First-principles data

r2SCAN meta-GGA gives a (10-11) film of vanadium boride (VB$_2$) (thickness ~8 Å, Hf replacing the outermost V atoms) a workfunction of 3.69 eV.

BEEF-vdW gives the (101) face of intermetallic Ti$_4$NiBi$_2$ [No. 140] (10.8 Å slab) (remark: doubtful) a workfunction of 3.89 eV.

vdW-DF-cx gives the (100) face of intermetallic Rh$_2$In$_2$Sn [No. 127] (3.5 Å slab) a workfunction of 4.30 eV.

r2SCAN meta-GGA predicts that the (110) surface of MgScNi [P4/mmm] (6.7 Å film) has a workfunction of 3.62 eV.

vdW-DF2 gives the (10$\bar{1}$0) face of intermetallic CaZnIn [No. 189] (12.6 Å slab) a workfunction of 3.43 eV.

HSE06 hybrid DFT gives the (10$\bar{1}$0) face of intermetallic Mg$_2$Y$_3$In [No. 164] (9.1 Å slab) a workfunction of 3.38 eV.

r²SCAN+SOC predicts that the (11$\bar{2}$0) face of intermetallic BaCu [No. 166] (8.7 Å slab) has a workfunction of 2.45 eV. Experimentally, BaCu (P63/mmc) has a work function of 2.5 eV.

r2SCAN meta-GGA gives the (110) surface of IrRhZnSn [F-43m] (11.0 Å film) a workfunction of 4.91 eV.

r2SCAN meta-GGA predicts that the (10$\bar{1}$0) face of intermetallic Sc$_3$PtGa$_5$ [No. 189] (5.7 Å slab) has a workfunction of 3.86 eV.

r2SCAN meta-GGA gives the (100) face of titanium tin nitride (Ti$_3$Sn$_2$N$_5$) [No. 12] (10.0 Å slab) a workfunction of 3.77 eV.

r2SCAN meta-GGA predicts that the (10$\bar{1}$0) face of lanthanum iridium antimonide (LaIrSb) [No. 189] (6.5 Å slab) has a workfunction of 2.49 eV.

BEEF-vdW predicts that the (11-20) surface of VCo2NiSi5 [P3m1] (3.8 Å film) has a workfunction of 4.89 eV.

HISS gives the (010) surface of Zr2CrN3 [Immm] (6.7 Å film) (remark: doubtful) a workfunction of 2.93 eV.

DFT (PBEsol) predicts that the (100) face of intermetallic WRh$_2$Co [No. 40] (8.5 Å slab) has a workfunction of 5.31 eV.

DFT-LDA predicts that the (101) face of intermetallic Y$_3$Ag$_2$In [No. 123] (3.4 Å slab) has a workfunction of 3.97 eV.

r²SCAN+rVV10 predicts that the (11-20) surface of Ba2NiZn [R3m] (8.7 Å film) has a workfunction of 2.53 eV.

r2SCAN meta-GGA predicts that the (001) surface of Ba2IrO4 [I4/mmm] (13.2 Å film) has a workfunction of 2.16 eV.

DFT-LDA predicts that the (110) surface of Mg3Zn2Sn [P4/mmm] (9.4 Å film) has a workfunction of 3.89 eV.

optB86b-vdW predicts that the (001) face of intermetallic Ni$_4$InSn$_6$ [No. 121] (9.4 Å slab) has a workfunction of 4.49 eV.

r2SCAN meta-GGA gives the (0001) face of intermetallic Co$_7$Ni$_2$ [No. 162] (12.0 Å slab) a workfunction of 5.09 eV.

DFT (PBEsol) predicts that the (11-20) surface of UB2 [P6/mmm] (10.7 Å film) has a workfunction of 3.74 eV. When UB2 (P6/mmm) is measured, the work function is 3.3 eV (thermionic emission).

HSE06 hybrid DFT predicts that the (110) face of intermetallic CoCu$_2$Al$_2$ [No. 107] (4.2 Å slab) has a workfunction of 4.57 eV.

N12 gives the (001) surface of SrNiGe2 [Cmcm] (8.3 Å film) a workfunction of 3.30 eV.

r²SCAN+D3(BJ)+SOC gives the (100) face of lanthanum silver silicide (LaAg$_2$Si$_2$) [No. 139] (8.5 Å slab) a workfunction of 3.83 eV.

r2SCAN meta-GGA gives the (10$\bar{1}$1) face of ytterbium silicide (Yb$_5$Si$_3$) [No. 193] (4.8 Å slab) a workfunction of 2.88 eV.

DFT (PBEsol) predicts that the (010) face of intermetallic AlCu [No. 11] (8.0 Å slab) has a workfunction of 4.65 eV.

r²SCAN+SOC predicts that the (100) face of intermetallic La$_2$Au$_2$Ga [No. 127] (11.8 Å slab) has a workfunction of 2.99 eV.

r2SCAN meta-GGA predicts that the (001) surface of SrLaAu3 [Cmcm] (6.9 Å film) has a workfunction of 3.13 eV.

HSE06 hybrid DFT predicts that the (100) face of titanium silicide (Ti$_2$Si) [No. 140] (15.2 Å slab) has a workfunction of 2.83 eV.

WC predicts that the (100) face of intermetallic AuIn$_6$Bi$_2$ [No. 10] (13.4 Å slab) has a workfunction of 4.07 eV.

HSE06 hybrid DFT gives the (11$\bar{2}$0) face of intermetallic Ni$_2$AgAl$_3$ [No. 156] (6.9 Å slab) a workfunction of 4.21 eV.

MS0 predicts that the (001) face of barium platinum silicide (BaPt$_4$Si$_4$) [No. 87] (4.6 Å slab) has a workfunction of 4.89 eV.